DFT results

crystal & symmetry & system & theory & remark & result & measured \\
\hline
PbCuVO4(OH) & Pnma & - & r2SCAN & - & mean atomic volume 11.9 Å³/atom & volume = 12.01 Å³/atom (diffraction) \\
Mo2FeBe3 & P63/mmc & - & r2SCAN & - & total magnetic moment per atom 0.00 μ_B/atom & - \\
CrTl2CsTe3 & Pm, #6 & - & r2SCAN & the magnetic order is undecided & largest local moment 3.22 μ_B; magnetisation μ0M 0.12 T; energy change from FM to the most stable non-FM ordering 0.0 meV per magnetic atom & - \\
NiAc2O4 & I4/mmm, #139 & double counting: following, kelvin: 600 & PBEsol+DMFT at 600 K & - & spectral weight on magnetic ions normalised to the total at the poorer edge of the DMFT energy gap, assigned 0 if there is no gap or a broad band sets it 0.0 % & - \\
Co2OF3 & Imma, #74 & - & r2SCAN+U & - & largest local moment 2.81 μ_B; magnetisation μ0M 0.18 T; energy change from FM to the most stable non-FM ordering -107 meV per magnetic atom & - \\
Cd2Li3CsSe4 & I-4m2, #119 & - & PBEsol, harmonic & - & lowest Γ-point optical phonon frequency (PBEsol, negative if imaginary) 31 1/cm; PBEsol maximum zone-center phonon frequency without the nonanalytic term 371 1/cm; lowest phonon frequency at cell-doubling q-points (PBEsol, negative if imaginary) 19 1/cm; upper edge of the PBEsol phonon spectrum 375 1/cm; mean vibrational frequency calculated with the PBEsol functional 161 1/cm; upper bound over lower bound of the lowest phononic bandgap from DFT-PBEsol (taken as 1 without a gap) 1.08 & - \\
Au3LiNa4O4 & Pmn21, #31 & - & r2SCAN & - & r2SCAN electronic dielectric constant 4.03 & - \\
In2AgLiTe4 & I-42m, #121 & - & r2SCAN & - & formation energy per atom -0.57 eV per atom & - \\
Hf5Sn2Te4S8 & C2/m & - & r2SCAN+rVV10 & - & formation energy per atom -1.31 eV per atom & - \\
Mn3Cu2F10 & P-1, #2 & - & r2SCAN+U & - & ρ 4.36 g/cm^3; energy above the convex hull of competing phases 43 meV atom⁻¹ & - \\
Ag2TeS & Pca21 & - & PBE & - & total magnetic moment per atom 0.00 μ_B/atom & - \\
RuMn5O8 & C2/m, #12 & double counting: fixed, kelvin: 600 & PBEsol+DMFT at 600 K with a fixed double counting, paramagnetic & - & paramagnetic DMFT band gap 0.0 eV; maximum persistent local moment μ_loc (one Cartesian component, paramagnetic DMFT) 4.7 μ_B; maximum DMFT instantaneous local moment √⟨m_z²⟩ 4.75 μ_B & - \\
YOBr & P4/nmm, #129 & - & HSE06 & - & calculated smallest direct gap 5.78 eV & - \\
Co2BeSi & Fm-3m & double counting: fixed, kelvin: 600 & PBEsol+DMFT at 600 K with a fixed double counting, paramagnetic & - & paramagnetic DMFT band gap 0.0 eV; DFT+DMFT mass enhancement factor 1.3; electronic specific heat coefficient γ per formula unit from dynamical mean-field theory 4.1 mJ/(mol K²); maximum persistent local moment μ_loc (one Cartesian component, paramagnetic DMFT) 0.1 μ_B; maximum DMFT instantaneous local moment √⟨m_z²⟩ 1.29 μ_B & - \\
Cu4SiAs3P5 & P1, #1 & - & HSE06 & - & calculated bandgap 1.61 eV & - \\
cubic perovskite EuCsCl3 & - & - & r2SCAN+rVV10 & - & total magnetic moment per atom 1.40 μ_B/atom & - \\
Li2NaF3 & Cmc21, #36 & - & HSE06 & - & mean atomic volume 11.6 Å³/atom & - \\
Ni2MgLiH6 & R-3m, #166 & - & the learned potential PET-OMATPES, at its own relaxed structure and not DFT's & - & volume of the structure optimised with an ML potential alone 6.99 Å³/atom; ΔEf (MLIP-only relaxation) -0.272 eV per atom; ML-predicted energy above hull at the ML-relaxed geometry -16 meV atom⁻¹ & - \\
Fe5LiO8 & P1, #1 & - & r2SCAN & - & total magnetic moment per atom 0.00 μ_B/atom & Li0.5Fe2.5O4 (alloy, spinel): saturation moment per atom = 0.353 μB (0 K) \\
BaPb2WO6 & P21/m & - & r2SCAN & - & bulk modulus B 23 GPa & - \\
AuBeCsS2 & Cmme, #67 & - & r2SCAN & - & mean atomic volume 24.4 Å³/atom & - \\
Lu2PbSe4 & P2/m, #10 & - & PBEsol, at 300 K with vibrations & - & finite-temperature volume V at 300 K (DFT-PBEsol, vibrations included) 28.11 Å³/atom & - \\
HAsO3 & Cc, #9 & - & r2SCAN+rVV10 & - & formation energy per atom -1.20 eV per atom & - \\
ZrCu2Cs2Te4 & P42/mcm, #132 & - & PBE & - & mean atomic volume 34.9 Å³/atom & - \\